With DFT (PBEsol), we obtain for HfO₃Sn (Pm3̄m, cubic) (P = 12 GPa) a lattice parameter a of 4.016 angstrom, a volumetric mass density of 8.851 g/cm3, a nearest-neighbor distance averaged over all atoms of 2.174 angstrom, a min. Hf–1NN distance of 2.008 angstrom, a distance from Hf to its farthest first-shell neighbor of 2.008 angstrom and a volumetric change of -5.642 %. With DFT (PBE), we obtain for CLi₆S (P6̄m2, hexagonal) (ε_biax = -1.5% in the (0001) plane) a lattice parameter a of 3.933 angstrom, a c-axis length of 7.234 angstrom, a volumetric mass density of 1.469 g/cm3, a nearest-neighbor distance averaged over all atoms of 2.160 angstrom, a min. S–1NN distance of 2.271 angstrom and a distance from S to its farthest first-shell neighbor of 2.741 angstrom. Calculations on O₆Pb₂SnZr (Amm2, orthorhombic) with DFT (PBEsol) yield a lattice parameter a of 4.127 angstrom, a b lattice parameter of 8.210 angstrom, a c-axis length of 8.304 angstrom, a volumetric mass density of 8.503 g/cm3, a nearest-neighbor distance averaged over all atoms of 2.137 angstrom and a min. Sn–1NN distance of 2.004 angstrom. Calculations on BaF₈Mn₂ (I422, tetragonal) with PBE+U yield a lattice parameter a of 5.563 angstrom and a c-axis length of 12.22 angstrom. With DFT (PBE), we obtain for Na2ZnSi2O6 (Fdd2) (+0.75% uniaxial strain along [010]) a lattice parameter a of 7.205 angstrom, a b lattice parameter of 21.82 angstrom, a c-axis length of 7.521 angstrom, a volumetric mass density of 2.961 g/cm3, a nearest-neighbor distance averaged over all atoms of 1.783 angstrom and a min. Zn–1NN distance of 1.962 angstrom. When Na2ZnSi2O6 (Fdd2) is measured, a = 7.12, b = 21.503, c = 7.4 Å (diffraction, on the paper's own axes). When unstrained Na2ZnSi2O6 (zinc chkalovite, Fdd2) is measured, the density is 3.1 g/cm³. With rev-vdW-DF2, we obtain for Ga2B2N3As (Pmm2) (at 2 GPa) a lattice parameter a of 3.080 angstrom, a b lattice parameter of 6.169 angstrom, a c-axis length of 5.449 angstrom, a volumetric mass density of 4.459 g/cm3, a nearest-neighbor distance averaged over all atoms of 1.624 angstrom and an As-site bond length averaged over the 2 nearest neighbours of 1.859 angstrom. Calculations on InAlSe3 (R-3c) with DFT (PBE) yield a lattice parameter a of 6.797 angstrom, a c-axis length of 17.68 angstrom, a volumetric mass density of 5.334 g/cm3 and a nearest-neighbor distance averaged over all atoms of 2.585 angstrom. With DFT (PBEsol), we obtain for CoF₄Na (Cmmm, orthorhombic) (ε_biax = -0.5% in the (001) plane) a lattice parameter a of 6.856 angstrom, a b lattice parameter of 7.092 angstrom, a c-axis length of 3.135 angstrom, a volumetric mass density of 3.440 g/cm3, a nearest-neighbor distance averaged over all atoms of 1.955 angstrom and a min. F–1NN distance of 1.825 angstrom. With DFT (PBE), we obtain for Al₄TiW (F222, orthorhombic) a lattice parameter a of 5.022 angstrom, a b lattice parameter of 8.394 angstrom, a c-axis length of 9.113 angstrom, a volumetric mass density of 5.872 g/cm3 and a nearest-neighbor distance averaged over all atoms of 2.689 angstrom. Calculations on Ru₃Si₂Y (P6/mmm, hexagonal) (ε_biax = -3% in the (0001) plane) with DFT (PBEsol) yield a lattice parameter a of 5.326 angstrom, a c-axis length of 3.733 angstrom, a volumetric mass density of 8.115 g/cm3, a nearest-neighbor distance averaged over all atoms of 2.528 angstrom, a min. Si–1NN distance of 2.418 angstrom and a distance from Si to its farthest first-shell neighbor of 2.418 angstrom. Calculations on BaCaHf2O6 (P4/mmm) (at 10 GPa) with r2SCAN meta-GGA yield a lattice parameter a of 4.048 angstrom, a c-axis length of 8.090 angstrom, a volumetric mass density of 7.897 g/cm3 and a nearest-neighbor distance averaged over all atoms of 2.177 angstrom. Calculations on Fe₅Ni₃ (Cmmm, orthorhombic) with DFT-LDA (remark: doubtful) yield a lattice parameter a of 4.813 angstrom, a b lattice parameter of 13.96 angstrom, a c-axis length of 2.404 angstrom, a volumetric mass density of 9.359 g/cm3, a nearest-neighbor distance averaged over all atoms of 2.389 angstrom and a min. Fe–1NN distance of 2.375 angstrom. Calculations on ordered Sn₀.₂₅Si₀.₇₅O₂ (Cmmm, orthorhombic) (uniaxial strain ∥ [100]: +1.2%) with DFT (PBEsol) yield a lattice parameter a of 6.112 angstrom, a b lattice parameter of 6.228 angstrom, a c-axis length of 5.649 angstrom, a volumetric mass density of 5.112 g/cm3, a nearest-neighbor distance averaged over all atoms of 1.814 angstrom and a min. Si–1NN distance of 1.771 angstrom. Calculations on GeSiTi (P2, monoclinic) with DFT (PBE) yield a lattice parameter a of 4.931 angstrom, a b lattice parameter of 8.466 angstrom, a c-axis length of 5.002 angstrom, a volumetric mass density of 5.430 g/cm3, a nearest-neighbor distance averaged over all atoms of 2.595 angstrom and an interaxial angle β in the conventional cell of 119.5 degrees. Calculations on SnSi2Ge3 (I-4m2) (+1.5% biaxial strain in the (001) plane) with DFT (PBEsol) yield a lattice parameter a of 4.105 angstrom, a c-axis length of 16.99 angstrom, a volumetric mass density of 4.557 g/cm3, a nearest-neighbor distance averaged over all atoms of 2.466 angstrom, a min. Si–1NN distance of 2.437 angstrom and a distance from Si to its farthest first-shell neighbor of 2.447 angstrom. With DFT (PBE), we obtain for Nb3VC2 (P3m1) a lattice parameter a of 3.092 angstrom, a c-axis length of 9.717 angstrom, a volumetric mass density of 7.301 g/cm3, a nearest-neighbor distance averaged over all atoms of 2.149 angstrom, a min. Nb–1NN distance of 2.184 angstrom and a distance from Nb to its farthest first-shell neighbor of 2.193 angstrom. With PBE+D3(BJ), we obtain for AlB₂Sb₃ (P6̄m2, hexagonal) a lattice parameter a of 3.705 angstrom, a c-axis length of 22.13 angstrom, a volumetric mass density of 5.224 g/cm3 and a nearest-neighbor distance averaged over all atoms of 2.242 angstrom. With r2SCAN meta-GGA, we obtain for Ag₂Au₃Pd₄Sn₃ (P3̄m1, trigonal) (ε_biax = -1.2% in the (112̄0) plane) a lattice parameter a of 4.605 angstrom, a c-axis length of 11.28 angstrom, a volumetric mass density of 12.56 g/cm3, a nearest-neighbor distance averaged over all atoms of 2.746 angstrom, a min. Ag–1NN distance of 2.780 angstrom and a distance from Ag to its farthest first-shell neighbor of 3.343 angstrom. Calculations on ordered K₃Ta₀.₅Nb₀.₅O₈ (C2, monoclinic) (ε_biax = -3% in the (001) plane) with DFT (PBE) yield a lattice parameter a of 10.31 angstrom, a b lattice parameter of 6.693 angstrom, a c-axis length of 10.93 angstrom, a volumetric mass density of 3.405 g/cm3, a nearest-neighbor distance averaged over all atoms of 1.845 angstrom and a min. Ta–1NN distance of 2.016 angstrom. Calculations on InAlSb2 (Cm) (+1% biaxial strain in the (100) plane) with DFT (PBE) yield a lattice parameter a of 6.403 angstrom, a b lattice parameter of 5.803 angstrom, a c-axis length of 6.470 angstrom, a volumetric mass density of 6.092 g/cm3, a nearest-neighbor distance averaged over all atoms of 2.859 angstrom and a min. In–1NN distance of 2.976 angstrom. With DFT (PBEsol), we obtain for Ca₃Cu₂FeO₆ (P4/mmm, tetragonal) (ε_biax = +0.5% in the (001) plane) a lattice parameter a of 3.841 angstrom, a c-axis length of 9.497 angstrom, a volumetric mass density of 4.731 g/cm3, a nearest-neighbor distance averaged over all atoms of 2.053 angstrom, a min. Cu–1NN distance of 1.921 angstrom and a distance from Cu to its farthest first-shell neighbor of 1.921 angstrom. Calculations on ordered Mg₀.₄Zn₀.₆O (Cm, monoclinic) (ε_biax = -1% in the (001) plane) with r2SCAN meta-GGA yield a lattice parameter a of 10.56 angstrom, a b lattice parameter of 3.200 angstrom, a c-axis length of 7.907 angstrom, a volumetric mass density of 4.590 g/cm3, a nearest-neighbor distance averaged over all atoms of 1.961 angstrom and a min. Mg–1NN distance of 1.953 angstrom. Calculations on GeLa₂Ni₄P₃ (P4mm, tetragonal) with DFT (PBE) yield a lattice parameter a of 4.045 angstrom and a c-axis length of 9.745 angstrom. With DFT (PBEsol), we obtain for C₃N₃Nb₂Zr₄ (P3̄m1, trigonal) (uniaxial strain ∥ [112̄0]: +2.4%) a lattice parameter a of 3.222 angstrom, a c-axis length of 15.64 angstrom, a volumetric mass density of 7.322 g/cm3, a nearest-neighbor distance averaged over all atoms of 2.252 angstrom, a min. C–1NN distance of 2.212 angstrom and a distance from C to its farthest first-shell neighbor of 2.304 angstrom.